Simulation summary

We ran r2SCAN+rVV10 on Rb2Na (P63/mmc) and found that its volume is 74.6 Å³ per atom.
We ran DFT (r2SCAN) on YMn2B2C (I4/mmm) and found that its incompressibility is 125 GPa.
When AcRu₂Ge₂ (Pnma) is calculated with DFT (r2SCAN), the computed band gap Eg is 0.00 eV.
When Te_{I} in CsZnI₃ (Cmc2₁) is calculated with r2SCAN+rVV10, against HSE06's band edges, the min(ET − EV, EC − ET) for the deepest defect level is 1.63 eV, the donor ionization energy ΔED from the conduction band edge is 3.20 eV and the acceptor transition level of the dopant relative to the valence-band maximum is 1.63 eV.
We ran G0W0 with the Bethe-Salpeter equation (from r2SCAN) on Rb2MgHfO2F4 (P4/mmm) (remark: estimated for the indirect exciton, with the direct one at 5.57 eV) and found that its computed Eg^opt (G0W0+BSE) is 4.93 eV.
We ran r2SCAN+U on Li₂NiO₃ (Fddd) and found that its modulus of rigidity (G) is 95 GPa and its Young's modulus is 232 GPa.
When the TaRu₃(221) surface (Pm3̄m) is calculated with DFT (r2SCAN), the E_vac − EF is 4.43 eV.
We ran r2SCAN+rVV10 on Sc₂Te₃ (C2/m) and found that its volume is 30.0 Å³ per atom. In experiments on Sc2Te3 (Fddd), the volume is 29.41 Å³/atom (298 K, diffraction).
We ran DFT (r2SCAN) on RbAg₂Se₂ (I4/mmm) and found that its density is 5.79 g/cm3, its decomposition energy ΔEd (compound minus competing phases) is 38 meV per atom and its density of states at the Fermi level is 0.68 per eV per atom.
We ran DFT (r2SCAN) on Mn2Pt5Ga (Pbam) and found that its volume is 14.8 Å³ per atom.
When the (100) surface of Cr2WMo2O12 (Pbcn) (slab: large) is calculated with the study of adsorption in HSE06 (starting from r2SCAN's structures), the E_ads of OH (HSE06) is 1.29 eV.
When CsLu₂Zr₂N₅ (R3̄m) is calculated with DFT (r2SCAN), the formation enthalpy is -1.69 eV per atom.
When the Cr₂GeO₆(010) surface (Pnma) is calculated with DFT (r2SCAN), the VBM depth below vacuum is 7.37 eV.
We ran r2SCAN+rVV10 on GeSi₅C₆ (P4̄m2) and found that its density is 3.74 g/cm3, its decomposition energy ΔEd (compound minus competing phases) is 62 meV per atom and its E_coh is 6.41 eV per atom.
We ran DFT (r2SCAN) on the Lu₃AlN(210) surface (Pm3̄m) and found that its surface energy γ is 1.68 J/m².
When LuBiO₄ (C2/c) is calculated with HSE06+D3, the magnetization M is 0.00 Bohr magnetons per atom.
We ran DFT (r2SCAN) on Ba₄Ta₂Se₉ (C2/c) and found that its incompressibility is 35 GPa.
When SrYAgS₃ (C2/m) is calculated with hybrid DFT (HSE06), the computed minimum vertical gap between the valence and conduction bands is 1.82 eV and the computed band gap with SOC is 1.78 eV.
We ran r2SCAN+U on LiCoP₂O₇ (P2₁/c) and found that its magnetization M is 0.00 Bohr magnetons per atom.
We ran r2SCAN+rVV10 on Sc₂PdSb₂ (R3m) and found that its magnetization M is 0.00 Bohr magnetons per atom.
We ran r2SCAN+rVV10 on La₃Pd₃Sb₄ (I4̄3d) and found that its magnetization M is 0.00 Bohr magnetons per atom.
When KPt₂Zn₄ (P4/mmm) is calculated with DFT (r2SCAN), the density is 7.72 g/cm3, the decomposition energy ΔEd (compound minus competing phases) is 223 meV per atom, the E_coh is 2.81 eV per atom and the density of states at the Fermi level is 0.28 per eV per atom.
We ran DFT (r2SCAN) on K₂BaO₂ (P3̄m1) and found that its incompressibility is 38 GPa.
When the BaRhPd₇Bi₂₄(101̄1) surface (R3) is calculated with r2SCAN+rVV10, the surface energy γ is 0.61 J/m².
We ran DFT (r2SCAN) on the Hf₃TaWSi₃N(112̄1) surface (P3̄1m) and found that its surface energy γ is 2.45 J/m².
When KVO3 (Pbcm) is calculated with r2SCAN+U+rVV10, the modulus of rigidity (G) is 15 GPa and the Young's modulus is 39 GPa.
We ran r2SCAN+rVV10 on RbScTe₂ (P6₃/mmc) and found that its formation enthalpy is -1.47 eV per atom.
When Be₃TaN₃ (P6̄m2) is calculated with DFT (r2SCAN), the density is 7.51 g/cm3, the decomposition energy ΔEd (compound minus competing phases) is 39 meV per atom and the E_coh is 6.04 eV per atom.
When MgCdTe₂ (I4̄2d) is calculated with r2SCAN+rVV10, the density is 4.79 g/cm3, the decomposition energy ΔEd (compound minus competing phases) is 3 meV per atom and the E_coh is 2.81 eV per atom.
When IrBe₂Al (F4̄3m) is calculated with DFT (r2SCAN), the volume is 11.5 Å³ per atom.
When Hᵢ in NaTi₂N₃ (P3̄m1) is calculated with DFT (r2SCAN) (remark: may include the filling of a band), the Eb of one added H atom is -0.81 eV.
When ikunolite (Bi₄S₃) is calculated with r2SCAN+D4, the incompressibility is 32 GPa.